{"formula": "Cu2SiO3", "sg": "Immm", "case": "no spin", "xc": "HSE", "formation energy [eV/atom]": -1.7}
{"formula": "Sc6Zr2WC8", "sg": "R-3", "xc": "r²SCAN", "net magnetic moment [μB/atom]": 0.0}
{"formula": "Co3 Pd4 Rh2", "sg": "No. 166", "xc": "r²SCAN", "net magnetic moment [μB/atom]": 1.0}
{"formula": "Hf4GaGe", "sg": "I422", "xc": "r²SCAN", "volume [Å³/atom]": 19}
{"formula": "O9 Sr3 W2(111) surface", "sg": "No. 15", "xc": "r²SCAN", "surface energy [J/m2]": 0.7}
{"formula": "Na3Ta7N12", "sg": "C2/m", "case": "(13-3) surface", "xc": "r²SCAN", "surface energy [J/m2]": 1.0}
{"formula": "S2 Zn1", "sg": "No. 113", "case": "hydrogen in an interstitial position (H_i)", "xc": "the study of a defect (r²SCAN+rVV10, against HSE06's band edges)", "defect's formation energy in mid-gap, under the growth that favours it [eV]": 1.32}
{"formula": "NaCaHO", "sg": "Cm", "xc": "r²SCAN+rVV10", "net magnetic moment [μB/atom]": 0.0}
{"formula": "KMg12O10F5", "sg": "P4/mmm", "xc": "HSE", "calculated band gap [eV]": 6.2}
{"formula": "Bi1 Pb1 Pt2", "sg": "No. 187", "xc": "r²SCAN+rVV10", "volume [Å³/atom]": 22}
{"formula": "BaMg3Sb3", "sg": "P63/mmc", "xc": "r²SCAN", "formation energy [eV/atom]": -0.7}
{"formula": "Sc2Co3Al9", "sg": "C2/c", "xc": "r²SCAN", "calculated band gap [eV]": 0.0}
{"formula": "Fe2MnGe", "sg": "P4/mmm", "xc": "r²SCAN", "largest atomic moment [μB]": 2.84, "magnetisation [T]": 1.76, "size of the spin polarisation at Fermi level [%]": 24, "lead of parallel spins over the best other order [meV per magnetic atom]": 44.5, "experiment": "Fe2MnGe (alloy, P63/mmc): saturation moment per atom = 1.275 μB (10 K, SQUID magnetometry up to 5 T)"}
{"formula": "F4 Hg1 Mg3 O2", "sg": "No. 12", "xc": "r²SCAN", "net magnetic moment [μB/atom]": 0.0}
{"formula": "Mg1 Mo1 O6 Sr2", "sg": "No. 87", "xc": "HSE", "calculated least direct gap [eV]": 3.56, "calculated band gap with spin-orbit coupling [eV]": 3.54, "experiment": "band gap = 2.7 eV (powder, diffuse reflectance)"}
{"formula": "C4 Ta1 Zr3", "sg": "No. 65", "xc": "r²SCAN", "shear modulus [GPa]": 197, "Young's modulus [GPa]": 471}
{"formula": "Ga2 Hf2 Ru5", "sg": "No. 164", "xc": "r²SCAN", "bulk modulus [GPa]": 214}
{"formula": "Ge1 O6 Sn2", "sg": "No. 136", "xc": "r²SCAN", "shear modulus [GPa]": 111, "Young's modulus [GPa]": 285}
{"formula": "Ba7 Cl2 O15 Ru4", "sg": "No. 166", "xc": "r²SCAN", "bulk modulus [GPa]": 69}
{"formula": "Ni2SiP5", "sg": "C2/m", "xc": "r²SCAN", "calculated band gap [eV]": 0.0}
{"formula": "Ga1 P1 S1 Zn1", "sg": "No. 31", "xc": "r²SCAN", "net magnetic moment [μB/atom]": 0.0}
{"formula": "Ga1 Ni1 Sn1(111) surface", "sg": "No. 64", "case": "spin-paired calculation", "xc": "r²SCAN", "work function [eV]": 4.5}
{"formula": "kesterite Ag2ZnGeS4", "xc": "r²SCAN", "shear modulus [GPa]": 18, "Young's modulus [GPa]": 50}
{"formula": "Ta2NbCo3Si3", "sg": "Pnma", "xc": "r²SCAN", "volume [Å³/atom]": 13}